## antifluorite ORb2
harmonic phonons in HSE06 (as a correction to r2SCAN's) results
mean phonon frequency by HSE06: 119 cm⁻¹
zero-point energy by HSE06: 22.2 meV per atom
lowest frequency by HSE06 among the waves that double the primitive cell (negative if imaginary): 14.4 cm⁻¹
top of the phonon spectrum by HSE06: 295 cm⁻¹

## ordered MgTe0.8S0.2 (I-4m2)
r2SCAN+rVV10 results
lattice thermal conductivity along a at 300 K by the Boltzmann equation in r2SCAN: 8.63 W/(m K)
lattice thermal conductivity along b at 300 K by the Boltzmann equation in r2SCAN: 8.63 W/(m K)
lattice thermal conductivity along c at 300 K by the Boltzmann equation in r2SCAN: 5.59 W/(m K)
free path beyond which half of the heat is carried at 300 K by the Boltzmann equation in r2SCAN: 87.9 nm
mean lattice thermal conductivity with one isotope of each element at 300 K by the Boltzmann equation in r2SCAN: 7.90 W/(m K)
share of the heat-carrying phonons' scattering that is by four-phonon collisions at 300 K by the Boltzmann equation in r2SCAN: 16.0 %

## n = 2 Ruddlesden–Popper O7Sr3Ti2
HSE06 with independent particles results
Abbe number on HSE06's bands: 23.7
electronic permittivity by independent particles on HSE06's bands: 4.25
absorption coefficient at 193 nm on HSE06's bands: 69.71 per μm
measured: electronic permittivity 4.7 (powder, infrared reflectivity fit)

## LiMnO4Ti (P4322), (001) face
r2SCAN results
remark: may be polar
surface energy: 0.9 J/m2

## Cl3LiSn (R3c)
r2SCAN results
bulk modulus: 13 GPa

## B2Ir3U (P6/mmm), (20-21) face
r2SCAN results
work function: 4.2 eV

## SiSn2Te6 (C2/c)
Boltzmann equation in r2SCAN+rVV10 results
share of the lattice thermal conductivity that is tunnelling between modes at 300 K by the Boltzmann equation in r2SCAN: 17.45 %
ratio of the best direction's lattice thermal conductivity to the worst's at 300 K by the Boltzmann equation in r2SCAN: 1.70
lattice thermal conductivity in its worst direction at 300 K by the Boltzmann equation in r2SCAN: 0.40 W/(m K)
mean width of the phonons, as a share of their frequency, at 300 K by the Boltzmann equation in r2SCAN: 2.44 %
mean lattice thermal conductivity at 300 K by the Boltzmann equation in r2SCAN: 0.51 W/(m K)

## ZnMnTi2O6 (R3)
r2SCAN+U results
shear modulus: 79 GPa
Young's modulus: 207 GPa

## Bi4GeS7 (P-3m1)
HSE06+D3 results
calculated least direct gap: 1.06 eV
density: 6.60 g/cm³
energy above competing phases: 65 meV/atom

## Li2Pd3Au7 (Fmmm)
r2SCAN results
energy of formation: -0.3 eV/atom

## La3Si2O (C2/c), (010) surface
r2SCAN results
work function: 2.5 eV

## Ag2Ba2HfSe5 (C2/m), start: r²SCAN
GW (G0W0@r2SCAN) results
calculated band gap: 1.2 eV

## defect chalcopyrite ZnGa2Se4 (I-4)
Boltzmann equation in r2SCAN results
share of the lattice thermal conductivity that is tunnelling between modes at 300 K by the Boltzmann equation in r2SCAN: 0.66 %
ratio of the best direction's lattice thermal conductivity to the worst's at 300 K by the Boltzmann equation in r2SCAN: 1.38
lattice thermal conductivity in its worst direction at 300 K by the Boltzmann equation in r2SCAN: 7.80 W/(m K)
mean width of the phonons, as a share of their frequency, at 300 K by the Boltzmann equation in r2SCAN: 0.69 %
mean lattice thermal conductivity at 300 K by the Boltzmann equation in r2SCAN: 8.80 W/(m K)
mean lattice thermal conductivity in r2SCAN at 300 K in grains of 20 nm: 2 W/(m K)

## Au2Li3Mg (P-3m1), (11-20) face
r2SCAN results
surface energy: 0.8 J/m2

## GeRhTa (Pnma)
r2SCAN+rVV10 results
shear modulus: 105 GPa
Young's modulus: 275 GPa

## Ti3SiC2 (P63/mmc)
phonons alone in r2SCAN, at 300 K results
mean free path of electrons at 300 K: 9.0 nm
phonon-limited resistivity at 300 K: 18.80 μΩ cm
measured: resistivity 22 μΩ cm

## Hf2N2S (Immm)
r2SCAN results
net moment: 0.0 μB/atom

## Mn8H5 (P-4m2)
Meep, on r2SCAN results
wire-grid extinction ratio at 365 nm: 22.6 dB
wire-grid transmittance at 365 nm: 65 %

## La3IrSn (Pnma), (101) surface
r2SCAN results
work function: 2.5 eV

## Ag3Hg2In3Te8 (P-4)
r2SCAN results
energy of formation: -0.3 eV/atom

## As3Ge3K (Pnma), (001) face
r2SCAN+rVV10 results
ionization energy: 3.2 eV

## BaH2 (Pnma)
r2SCAN results
lattice thermal conductivity along a at 300 K by the Boltzmann equation in r2SCAN: 5.21 W/(m K)
lattice thermal conductivity along b at 300 K by the Boltzmann equation in r2SCAN: 5.78 W/(m K)
lattice thermal conductivity along c at 300 K by the Boltzmann equation in r2SCAN: 5.40 W/(m K)
free path beyond which half of the heat is carried at 300 K by the Boltzmann equation in r2SCAN: 22.6 nm
mean lattice thermal conductivity with one isotope of each element at 300 K by the Boltzmann equation in r2SCAN: 5.52 W/(m K)
share of the heat-carrying phonons' scattering that is by four-phonon collisions at 300 K by the Boltzmann equation in r2SCAN: 7.0 %

## HoMoO6Sr2 (P21/c)
r2SCAN results
remark: 4f moments left out; the magnetic order is undecided
net moment: 0.1 μB/atom

## O8SiZr3 (P-43m)
r2SCAN results
density: 5.61 g/cm³
energy above competing phases: 53 meV/atom
cohesive energy: 7.23 eV/atom